DFT results

MACE-MPA-0 (machine-learned potential) run on CaAgO2 (Cmme), -2.4% uniaxial strain along [001] finished: V/N = 13.6 Å^3/atom
EAM (force field) run on cubic Laves phase ZrNi₂ finished: V/N = 13.4 Å^3/atom [observed: volume = 13.84 Å³/atom (diffraction)]
MACE-MPA-0 (machine-learned potential) run on Cu₂O (Pn-3m, No. 224), +4.5% uniaxial strain along [110] finished: V/N = 13.2 Å^3/atom [observed: unstrained Cu2O (Pn-3m): volume = 12.97 Å³/atom (diffraction)]
LDA run on ZnIn2P2Cl2 (R3m) finished: V/N = 24.6 Å^3/atom
PBE run on Pd₃Co₃GeSi₂ (P-6, No. 174), spins ferromagnetic finished: V/N = 13.1 Å^3/atom
vdW-DF-cx run on hcp Ru (P6₃/mmc, No. 194), at 8 GPa finished: V/N = 13.1 Å^3/atom [observed: Ru (P63/mmc) at ambient pressure: volume = 13.55 Å³/atom (diffraction)]
r2SCAN run on Y₂Sc₃N₅ (C2/m, No. 12), +1% biaxial strain in the (100) plane finished: V/N = 13.0 Å^3/atom
PBE run on ordered Ta₀.₅Nb₀.₅N (P-6m2, No. 187) finished: V/N = 10.7 Å^3/atom
r2SCAN+rVV10 run on antiperovskite La₃AlC finished: V/N = 28.1 Å^3/atom
PBE+D3(BJ) run on ordered Mo₀.₇₅W₀.₂₅Se₂ (Imm2, No. 44) finished: V/N = 19.8 Å^3/atom
MACE-MPA-0 (machine-learned potential) run on Sc3Ga2AlN6 (P3m1), +1.5% biaxial strain in the (0001) plane finished: V/N = 13.1 Å^3/atom
PET-OMat-S (machine-learned potential) run on MgMn₂Se₃ (Cmcm, No. 63), +1.5% biaxial strain in the (001) plane finished: V/N = 21.0 Å^3/atom
PBE run on beta-quartz GeO₂ finished: V/N = 16.7 Å^3/atom [observed: GeO2 (P42/mnm): volume = 9.23 Å³/atom (diffraction)]
r2SCAN run on BiSbO2Te2 (Cmmm) finished: V/N = 23.9 Å^3/atom
LDA run on alpha-Cr (remark: doubtful) finished: V/N = 10.8 Å^3/atom [observed: volume = 11.99 Å³/atom (diffraction)]
PBEsol run on LiTaO₃ (Pnma, No. 62) finished: V/N = 10.2 Å^3/atom [observed: LiTaO3 (R3c): volume = 10.57 Å³/atom (293 K, diffraction)]